* hexagonal LaBr3 [P63/m, hexagonal]: revTPSS formation enthalpy -2.12 eV per atom; vs measured: formation enthalpy -904.3 kJ/mol (298.15 K, quoted from Cordfunke and Konings' critical assessment)
* Ca2CuO3 [Immm, orthorhombic]: vdW-DF-cx, Reuss's bound, as under hydrostatic pressure incompressibility 116 GPa
* hexagonal ReB2: vdW-DF-cx incompressibility 347 GPa; vs measured: bulk modulus 317 GPa (polycrystal, 300 K, resonant ultrasound spectroscopy)
* alpha-Co2SiO4: r2SCAN+D4 polycrystalline shear modulus G 62.0 GPa, E (polycrystalline average) 164 GPa, polycrystalline Poisson's ratio ν 0.323, C11 202 GPa, C12 107 GPa, C13 111 GPa; vs measured: shear modulus 62 GPa (olivine, single crystal, 298 K, Hill average of single-crystal constants, resonance), Poisson's ratio 0.316 (olivine, single crystal, 298 K, Hill average of single-crystal constants, resonance)
* monazite LaPO4, on the r2SCAN structure: HISS theoretical electronic band gap 8.48 eV; vs measured: band gap 8.7 eV
* KNb3O8 [Cmcm, orthorhombic]: revPBE (remark: without LO-TO splitting) highest Γ-point phonon frequency 949 cm⁻¹
* cubic CsPbCl3 [Pm-3m]: PBE0 theoretical lowest direct bandgap 3.50 eV
* KSbSe2 [P-1, triclinic], on the r2SCAN+rVV10 structure: HSE06 theoretical lowest direct bandgap 2.13 eV
* szomolnokite (FeSO4·H2O): LAK C33 65.8 GPa, C44 18.0 GPa, C66 30.2 GPa
* LiZnP [F-43m, cubic]: HSEsol lattice parameter a 5.679 Å; vs measured: a = 5.779 Å (MgAgAs type)
* diamond-cubic Ge: PBE lattice parameter a 5.764 Å; vs measured: a = 5.658 Å (diamond, table headed low temperature)
* kalininite (ZnCr2S4): OFR2 formation enthalpy -0.92 eV per atom
* scheelite-type CaMoO4: revPBE (remark: without LO-TO splitting) highest Γ-point phonon frequency 857 cm⁻¹; vs measured: highest zone-centre phonon 879 cm⁻¹ (spontaneous Raman)
* CrSb2 [Pnnm, orthorhombic]: HSEsol (remark: in its own antiferromagnetic order) net magnetic moment μ 0.00 μB per atom; vs measured: CrSb2 (I4/mcm): saturation moment per atom 0.4 μB (saturation moment)
* roaldite (Fe4N): OFR2 spin moment per Fe atom 3.03 μ_B; vs measured: ordered moment 2 μB (for Fe, face-centre site)
* Cr2GeC MAX phase [P63/mmc]: PBEsol (remark: in its own antiferromagnetic order) net magnetic moment μ 0.00 μB per atom
* α-CsCl [Pm-3m]: r2SCAN+rVV10 lattice parameter a 4.085 Å; vs measured: a = 4.12 Å (CsCl structure, 293 K)
* pyrite-type NiS2 [Pa-3, cubic]: RPBE formation enthalpy -0.13 eV per atom; vs measured: formation enthalpy -133.89 kJ/mol (298 K)
* rocksalt RbI [Fm-3m, cubic]: optB86b-vdW theoretical electronic band gap 3.84 eV; vs measured: band gap 6.1 eV (rocksalt)
* rhombohedral LaAlO3 [R-3c]: LDA formation enthalpy -3.71 eV per atom; vs measured: formation enthalpy -3588 kJ/mol for La2Al2O6 (298 K)
* KAg2SbS4 [I-42m, tetragonal]: vdW-DF3-opt2 lattice parameter a 6.860 Å, length of lattice vector c 8.436 Å; vs measured: a = 6.886, c = 8.438 Å (crystal structure determination)
* LaOs2 [P63/mmc, hexagonal]: optB88-vdW net magnetic moment μ 0.00 μB per atom
* rocksalt YN: rev-vdW-DF2 mean atomic volume 14.6 A^3/atom; vs measured: volume 14.50 Å³/atom (diffraction)
* Pb3(B3O7)(NO3) [Pnma, orthorhombic]: optB86b-vdW lattice parameter a 10.365 Å, b-axis length 8.044 Å, length of lattice vector c 11.080 Å; vs measured: a = 10.348, b = 7.891, c = 11.212 Å (293 K, diffraction, on the paper's own axes)